DFT results

compound	symmetry	experimental value	method	remark	result
Sr2PtCrO6	P21/c	-	r²SCAN	-	maximum local magnetic moment 1.72 μB; saturation magnetization 0.20 T; energy change from FM to the most stable non-FM ordering 4 meV per magnetic atom
CuFeF6	Pn-3	-	r2SCAN+U	-	maximum local magnetic moment 3.99 μB; saturation magnetization 0.35 T; energy change from FM to the most stable non-FM ordering 77 meV per magnetic atom
CmFe4P12	Im-3	-	r²SCAN	-	maximum local magnetic moment 6.67 μB; saturation magnetization 0.31 T; magnitude of the spin polarization at the Fermi level 82 %; energy change from FM to the most stable non-FM ordering 14 meV per magnetic atom
Na2Fe2TeSe3	C2	-	r²SCAN	-	maximum local magnetic moment 3.45 μB; saturation magnetization 0.00 T; energy change from FM to the most stable non-FM ordering -442 meV per magnetic atom
CoPd	R-3m	CoPd (alloy, Fm-3m): ordered moment = 2 μB (for Co, neutron diffuse scattering); CoPd (Fm-3m): saturation moment per atom = 1.16 μB (extrapolated to 0 K and infinite field, magnetic induction)	r²SCAN	-	maximum local magnetic moment 2.15 μB; saturation magnetization 1.00 T; magnitude of the spin polarization at the Fermi level 76 %; energy change from FM to the most stable non-FM ordering 97 meV per magnetic atom
ZnMnI4	P-42c	-	r2SCAN+U+rVV10	the magnetic order is undecided	maximum local magnetic moment 4.52 μB; saturation magnetization 0.00 T; energy change from FM to the most stable non-FM ordering -0.5 meV per magnetic atom
RbFeSe2	I-42d	RbFeSe2 (C2/c): ordered moment = 2.66 μB (for Fe, by neutron diffraction)	r2SCAN+rVV10	-	maximum local magnetic moment 3.44 μB; saturation magnetization 0.00 T
CaFe2O2Se2	P21/c	-	r²SCAN	-	maximum local magnetic moment 3.29 μB; saturation magnetization 0.00 T; energy change from FM to the most stable non-FM ordering -449 meV per magnetic atom
K3NiO4	I-42m	-	r²SCAN	-	maximum local magnetic moment 2.14 μB; saturation magnetization 0.39 T; energy change from FM to the most stable non-FM ordering 2 meV per magnetic atom
FeGe2	Fm-3m	FeGe2 (tetragonal Al2Cu type, I4/mcm): ordered moment = 1.2 μB (for Fe)	r²SCAN	-	maximum local magnetic moment 2.26 μB; saturation magnetization 0.00 T; magnitude of the spin polarization at the Fermi level 0.0 %; energy change from FM to the most stable non-FM ordering -62 meV per magnetic atom
iron(III) tantalate	Cmmm	FeTaO4 (P42/mnm): ordered moment = 2.96 μB (for Fe, 77 K)	r2SCAN+U	-	maximum local magnetic moment 4.03 μB; saturation magnetization 0.00 T; energy change from FM to the most stable non-FM ordering -19 meV per magnetic atom
Ta12Re4PdSe2	I4/mmm	-	r²SCAN	the magnetic order is undecided	maximum local magnetic moment 0.08 μB; saturation magnetization 0.01 T; magnitude of the spin polarization at the Fermi level 7 %; energy change from FM to the most stable non-FM ordering 1 meV per magnetic atom
FeCl	F-43m	-	r2SCAN+U+rVV10	-	maximum local magnetic moment 2.65 μB; saturation magnetization 0.00 T; energy change from FM to the most stable non-FM ordering -39 meV per magnetic atom
KFeCr2Se4	R-3m	-	r²SCAN	-	maximum local magnetic moment 3.21 μB; saturation magnetization 0.21 T; magnitude of the spin polarization at the Fermi level 100 %; energy change from FM to the most stable non-FM ordering -20 meV per magnetic atom
Li2MnHfF8	I-4	-	r2SCAN+U	the magnetic order is undecided	maximum local magnetic moment 4.36 μB; saturation magnetization 0.45 T; energy change from FM to the most stable non-FM ordering 0.0 meV per magnetic atom
Mn5FeP3	Ama2	-	PBE	-	maximum local magnetic moment 2.77 μB; saturation magnetization 0.39 T; magnitude of the spin polarization at the Fermi level 17 %; energy change from FM to the most stable non-FM ordering -8 meV per magnetic atom
RbFeO2	P41212	RbFeO2 (Pbca): ordered moment = 3.925 μB (for Fe, neutron powder diffraction)	r2SCAN+U	-	maximum local magnetic moment 3.67 μB; saturation magnetization 0.00 T; energy change from FM to the most stable non-FM ordering -337 meV per magnetic atom
Ca2(O2)3	R-3c	-	r²SCAN	the magnetic order is undecided	maximum local magnetic moment 0.23 μB; saturation magnetization 0.24 T; magnitude of the spin polarization at the Fermi level 100 %; energy change from FM to the most stable non-FM ordering 3 meV per magnetic atom
Mn4NiSiP4	I-42m	-	r²SCAN	-	maximum local magnetic moment 3.61 μB; saturation magnetization 0.00 T; energy change from FM to the most stable non-FM ordering -307 meV per magnetic atom
CuMnVO4	Imma	-	r2SCAN+U	-	maximum local magnetic moment 3.48 μB; saturation magnetization 0.79 T; magnitude of the spin polarization at the Fermi level 100 %; energy change from FM to the most stable non-FM ordering 13.4 meV per magnetic atom
iron antimonate	I41md	-	r2SCAN+U	-	maximum local magnetic moment 4.00 μB; saturation magnetization 0.00 T; energy change from FM to the most stable non-FM ordering -102 meV per magnetic atom
Rb2CuBeCl6	P21/m	-	r2SCAN+rVV10	the magnetic order is undecided	maximum local magnetic moment 0.57 μB; saturation magnetization 0.00 T; energy change from FM to the most stable non-FM ordering 0.0 meV per magnetic atom
Co3H	P6322	-	r²SCAN	-	maximum local magnetic moment 1.72 μB; saturation magnetization 1.74 T; magnitude of the spin polarization at the Fermi level 65 %; energy change from FM to the most stable non-FM ordering 139.1 meV per magnetic atom
Ni2SeS	P-6m2	-	r²SCAN	-	maximum local magnetic moment 1.25 μB; saturation magnetization 0.00 T
Tl4Nb4O13	R3m	-	HSE06	-	maximum local magnetic moment 0.58 μB; saturation magnetization 0.08 T; energy change from FM to the most stable non-FM ordering 77 meV per magnetic atom
Mn5Ga4Al	P4/mmm	-	r²SCAN	-	maximum local magnetic moment 3.45 μB; saturation magnetization 0.00 T; magnitude of the spin polarization at the Fermi level 0.0 %; energy change from FM to the most stable non-FM ordering -66 meV per magnetic atom
MnRuSi	P-62m	-	r²SCAN	-	maximum local magnetic moment 3.69 μB; saturation magnetization 1.17 T; magnitude of the spin polarization at the Fermi level 17 %; energy change from FM to the most stable non-FM ordering 60 meV per magnetic atom
ThNTe	P4/nmm	-	r2SCAN+rVV10	-	maximum local magnetic moment 0.37 μB; saturation magnetization 0.00 T; magnitude of the spin polarization at the Fermi level 0.0 %; energy change from FM to the most stable non-FM ordering -9 meV per magnetic atom
Rb2MnCl5	Cmc21	-	r2SCAN+U+rVV10	-	maximum local magnetic moment 3.78 μB; saturation magnetization 0.20 T; energy change from FM to the most stable non-FM ordering 2 meV per magnetic atom
CsGdTe4	P4/nbm	-	r²SCAN	-	maximum local magnetic moment 7.07 μB; saturation magnetization 0.00 T; energy change from FM to the most stable non-FM ordering -3 meV per magnetic atom
Mo2ReO8	C2/m	-	r2SCAN+rVV10	-	maximum local magnetic moment 0.99 μB; saturation magnetization 0.00 T; energy change from FM to the most stable non-FM ordering -183.9 meV per magnetic atom
NaMnSb	P4/nmm	ordered moment = 4.08 μB (PbFCl type, for Mn, extrapolated to 0 K)	r²SCAN	-	maximum local magnetic moment 4.16 μB; saturation magnetization 0.00 T; energy change from FM to the most stable non-FM ordering -330 meV per magnetic atom